Simulation summary

[r2SCAN+rVV10] F6HfHg [P-6]: volume per atom = 12.7 A^3/atom
[HSEsol] Lu2O2IBr [P4mm]: calculated energy gap = 4.05 eV
[r2SCAN] Nb4PRh [P4/mcc]: volume per atom = 16.4 A^3/atom
[r2SCAN+U] bismuth iron oxide [R-3]: net spin moment = 0.00 μB/atom [experimental value: BiFeO3 (perovskite): saturation moment per atom 0.01 μB (in a saturating field, 5 K, weak ferromagnetism of canted antiferromagnet, epitaxial film, SQUID magnetometry)]
[r2SCAN] Co6HMn2 [Fm-3m]: net spin moment = 1.96 μB/atom
[r2SCAN+rVV10] Ir2O9Sr3 [Cm]: crystal density = 7.49 g cm⁻³, E_compound − E_competing phases = -8 meV/atom, energy of cohesion = 5.28 eV per atom
[r2SCAN+D4] Cl3H4P [Cm], non-spin-polarized: formation energy = -0.49 eV per atom
[PBE] C2MoU [Pnma]: volume per atom = 12.5 A^3/atom [experimental value: volume 12.54 Å³/atom (diffraction)]
[HSE06] RbAgHfTe3 [Cmcm]: calculated direct gap Eg^dir = 0.37 eV
[PBE] indium orthotantalate [Cmcm]: crystal density = 6.45 g cm⁻³, E_compound − E_competing phases = 130 meV/atom, energy of cohesion = 6.03 eV per atom
[r2SCAN+rVV10] Na2O2Pd [Immm]: crystal density = 4.62 g cm⁻³, E_compound − E_competing phases = -60 meV/atom, energy of cohesion = 3.73 eV per atom [experimental value: Na2O2Pd (orthorhombic): density 4.6 g/cm³ (X-ray density, X-ray diffraction)]
[PBE] Au2BiSr2 [P4/mbm]: crystal density = 8.83 g cm⁻³, E_compound − E_competing phases = 30 meV/atom, energy of cohesion = 3.13 eV per atom, density of states at the Fermi level = 0.47 per eV per atom
[HSEsol] RbBiHf2O6 [Cm]: formation energy = -2.77 eV per atom
[r2SCAN+rVV10] Li2SnTe2 [P-3m1]: formation energy = -0.79 eV per atom
[PBE] RaCl2 [P-3m1]: net spin moment = 0.00 μB/atom
[r2SCAN] IrZn [Pm-3m]: volume per atom = 13.5 A^3/atom
[r2SCAN] MgAgSb [P-1]: crystal density = 5.93 g cm⁻³, E_compound − E_competing phases = 87 meV/atom, energy of cohesion = 2.58 eV per atom, density of states at the Fermi level = 0.24 per eV per atom
[r2SCAN+rVV10] AgBiCs2F6 [I4/m]: volume per atom = 20.0 A^3/atom
[r2SCAN+U] As2Co4O11 [P-1]: volume per atom = 10.4 A^3/atom
[r2SCAN] Cl2Fe2O7Pb5 [I4/mmm]: crystal density = 7.93 g cm⁻³, E_compound − E_competing phases = 53 meV/atom, energy of cohesion = 4.26 eV per atom
[r2SCAN+D4] Br2P4S3 [Pmn21]: volume per atom = 27.7 A^3/atom
[r2SCAN] Be2Ir2Y [I4/mmm]: volume per atom = 15.1 A^3/atom
[HSE06] BiS2SbTe [P21/c]: calculated direct gap Eg^dir = 1.59 eV
[r2SCAN] CuMnO4 [Cmcm]: largest atom-resolved magnetic moment = 0.65 μ_B, magnetization = 0.00 T, Fermi-level spin polarization magnitude = 100 %